Simulation summary

Task: estimate the PBE0@PBE result for the (11-20) surface of CsLaNF (R3m) (3.9 Å film).
Answer: theoretical band-gap energy 2.50 eV

Q: What does HSEsol give for ilmenite-type magnesium metastannate (R-3)?
A: The theoretical band-gap energy is 4.07 eV.
In experiments on MgSnO3 (phase not stated), the optical gap is 3.38 eV (film, direct allowed, spray-deposited from 1:1 Mg:Sn solution, annealed at 500 C, Tauc plot).

Q: What does DFT-PBEsol give for Pb4SiGe (P4/mmm)?
A: The theoretical band-gap energy is 0.00 eV.

Q: What does HSE06@PBE give for MoRb4Se4 (P-43m) (remark: doubtful: the k-points may have missed a band edge, or a crossing of bands)?
A: The theoretical band-gap energy is 1.37 eV.

Task: estimate the HSE06@PBE result for AlGaInLuO6 (Cm).
Answer: theoretical band-gap energy 3.94 eV

Task: estimate the DFT-PBE result for GaAlN2 (P4/mmm).
Answer: theoretical band-gap energy 1.13 eV

Q: What does AM05 give for hafnium titanate (HfTiO4) (P-421m)?
A: The theoretical band-gap energy is 2.32 eV.
In the lab, HfTiO4 (orthorhombic, Pbcn) shows an optical gap of 3.42 eV (film, annealed, indirect allowed transition, XPS Hf:Ti 0.38:0.62, optical absorption).

Q: What does GLLB-SC give for zinc-blende gallium(III) nitride(110) surface (F-43m) (7.9 Å thick film)?
A: The theoretical band-gap energy is 3.26 eV.
Measurements on bulk GaN (zincblende, F-43m) find a band gap of 3.3 eV (0 K, direct).

Task: estimate the DFT-PBEsol result for Ge2Si3(001) surface (C2/m) (H-terminated 10.6 Å slab).
Answer: theoretical band-gap energy 0.99 eV

Task: estimate the HSEsol result for the (11-20) surface of AlB2P3 (P3m1) (3.4 Å film).
Answer: theoretical band-gap energy 2.30 eV

Task: estimate the HSE06@PBE result for AlInSb2(110) surface (I-42d) (9.0 Å thick film).
Answer: theoretical band-gap energy 1.27 eV

Task: estimate the RPBE+D3 result for Sb2SeTe2(010) surface (Cm) (4.2 Å thick film).
Answer: theoretical band-gap energy 1.53 eV
Measurements on bulk Sb2SeTe2 (alloy, R-3m) find a band gap of 0.24 eV (300 K, infrared transmission).

Q: What does vdW-DF2 give for InScN2 (C2/m)?
A: The theoretical band-gap energy is 0.67 eV.

Task: estimate the DFT-r2SCAN result for In2Na(10-11) surface (P6/mmm) (8.3 Å thick film).
Answer: theoretical band-gap energy 0.00 eV

Task: estimate the PBE+D3(BJ) result for ZnCdSSe(11-20) surface (R3m) (4.1 Å thick film).
Answer: theoretical band-gap energy 2.23 eV
Measurements on Cd0.5Zn0.5S0.5Se0.5 (wurtzite, P63mc) find a band gap of 2.45 eV (film, 300 K, optical transmission).

Task: estimate the HSE06@PBE result for a (110) slab of gallium(III) arsenide (GaAs) (10.2 Å thick film).
Answer: theoretical band-gap energy 1.40 eV
Measurements on bulk GaAs (F-43m) find a band gap of 1.42 eV (300 K).